compound & space group & case & method & remark & result & measured \\
\hline
indium orthoarsenate (InAsO$_{4}$) & I$\bar{4}$ & - & MACE-MPA-0 (machine-learned potential) & - & elastic stiffness c44 16.08 GPa; Poisson's ratio (Voigt–Reuss–Hill average) 0.277; longitudinal wave velocity of the polycrystalline aggregate 3.375 km s⁻¹; aggregate shear-wave velocity V$_{S}$ 1.876 km s⁻¹; θ$_{D}$ from elastic constants 227.4 K & - \\
Cu$_{2}$HgO$_{4}$ & I4$_{1}$/amd & using the Cu$_{2}$ZnO$_{4}$ cell parameters & B3LYP+SOC & - & theoretical bandgap 1.93 eV & - \\
TaV$_{2}$C$_{2}$ & R$\bar{3}$m & - & LDA (VWN) & - & density of states N(E) averaged over approximately E$_{F}$ ± 0.2 eV 0.538 states/eV per atom & - \\
AgIn2 & R-3m & - & r2SCAN meta-GGA & - & lowest Γ-point phonon frequency excluding acoustic modes (imaginary reported as negative) 37.42 1/cm & - \\
LaPd$_{2}$Ag$_{3}$ & P6/mmm & - & BLYP & - & density of states N(E) averaged over approximately E$_{F}$ ± 0.2 eV 0.358 states/eV per atom & - \\
Ag$_{2}$TlBSe$_{4}$ & I$\bar{4}$ & - & WC & doubtful: it includes the strain energy of another functional's geometry & ΔE$_{f}$ -0.10 eV per atom & - \\
Ta$_{2}$RuAl$_{3}$ & R$\bar{3}$m & - & r2SCAN meta-GGA & - & out-of-plane (c-axis) ρλ product 16.19 10⁻¹⁶ Ω m² & - \\
Hf$_{2}$MoIn & P4/mmm & pressure: 4 GPa & WC & - & density of states N(E) averaged over approximately E$_{F}$ ± 0.2 eV 0.552 states/eV per atom; average Fermi velocity 4.373 10⁵ m/s & - \\
BNT (NaBiTi$_{2}$O$_{6}$) & C2/m & - & HSE06+BSE & - & binding energy of the lowest Q = 0 exciton 0.696 eV; spectral position of the lowest-energy bright exciton 3.509 eV; real part of the complex refractive index at 589 nm with excitonic effects 2.200 & Na0.5Bi0.5TiO3 (alloy, R3c): refractive index = 2.346 (film, at 2066 nm, ellipsometry) \\
TiNbGa$_{6}$ & P4/mmm & - & HSE06 hybrid DFT & - & ΔE$_{f}$ -0.41 eV per atom & - \\
MgVI4 & R-3m & +2.4% uniaxial strain along [11-20] & HSE06+D3(BJ) & - & magnetic moment per atom 0.50 μB/atom & - \\
MgSc2Sn & P4/mmm & - & DFT-LDA & without LO-TO splitting & maximum zone-center phonon frequency (no LO-TO splitting) 282 1/cm & - \\